Simulation summary

Task: estimate the mTASK result for a neutral vacant Mg site (VMg) (next to 3 S and 1 Se) in ordered Mg₀.₃₇₅Cd₀.₆₂₅S₀.₇₅Se₀.₂₅ (Cm, #8) (simulation box of 32 atoms).
Answer: calculated widest gap near the Fermi level 3.527 eV and calculated gap between filled and empty levels 0.000 eV

Task: estimate the DD-PBE0 result for neutral interstitial N (Nᵢ) in ordered In₀.₇₅Ga₀.₁₂₅Al₀.₁₂₅N (Pm, #6) (simulation box of 32 atoms).
Answer: calculated widest gap near the Fermi level 0.314 eV, calculated gap between filled and empty levels 0.314 eV, net spin moment of the cell 1 μB and largest spin moment on one atom 0.324 μB

Q: What does HSE06 give for a C substitutional on B (CB) in CsB₃H₃ (Fm3̄m, #225) (on 1 of 24 sublattice sites)?
A: The calculated widest gap near the Fermi level is 4.927 eV and the calculated gap between filled and empty levels is 0.000 eV.

Task: estimate the HSE06 result for a Ba substitutional on K (BaK) in K₂Li₂ThS₄ (C2/m, #12) (on 1 of 8 sublattice sites) (remark: doubtful: the k-mesh, or the interpolation on it, may be too coarse).
Answer: calculated widest gap near the Fermi level 2.793 eV, net spin moment of the cell 0.500 μB and largest spin moment on one atom 0.040 μB

Task: estimate the SCAN result for a Zn substitutional on Al (ZnAl) (site 2 of 3) in ordered In₀.₂₅Al₀.₇₅P (Pm, #6) (on 1 of 12 sublattice sites).
Answer: calculated widest gap near the Fermi level 1.796 eV and calculated gap between filled and empty levels 0.000 eV

Task: estimate the LC-ωPBE result for Se substituting for S in 3R β-CuCNS (R3m) (1 in 8).
Answer: calculated widest gap near the Fermi level 8.310 eV and calculated gap between filled and empty levels 8.310 eV
When CuCNS (β, R3m) is measured, the optical gap is 3.6 eV (p-type, absorption edge at 345 nm, diffuse reflectance).

Task: estimate the r²SCAN result for a Cl substitutional on O (ClO) in Na₂Ba₂UO₂S₄ (P1̄, #2) (on 1 of 6 sublattice sites).
Answer: calculated widest gap near the Fermi level 0.740 eV and calculated gap between filled and empty levels 0.549 eV

Task: estimate the MS0 result for hexagonal YInO₃ (P6₃cm, #185).
Answer: calculated widest gap near the Fermi level 2.591 eV and calculated gap between filled and empty levels 2.591 eV
Experimentally, it has a band gap of 3.8 eV (powder, diffuse reflectance edge).

Q: What does PBE0@PBE give for β-GaN?
A: The calculated widest gap near the Fermi level is 3.689 eV and the calculated gap between filled and empty levels is 3.689 eV.
In the lab, it shows a band gap of 3.3 eV (zincblende, 0 K).

Task: estimate the r²SCAN+D3(BJ) result for As substituting for Se in Sb6S2Se2Te5 (C2/m) (16.7% As).
Answer: calculated widest gap near the Fermi level 0.410 eV and calculated gap between filled and empty levels 0.000 eV

Q: What does DD-RSH-CAM give for K₂CdN₁₂ (C2/m, #12)?
A: The calculated widest gap near the Fermi level is 6.657 eV and the calculated gap between filled and empty levels is 6.657 eV.

Q: What does HSE06 give for Sn substituting for Si in SiN2 (Pa-3) (1 in 16)?
A: The calculated widest gap near the Fermi level is 6.335 eV and the calculated gap between filled and empty levels is 6.335 eV.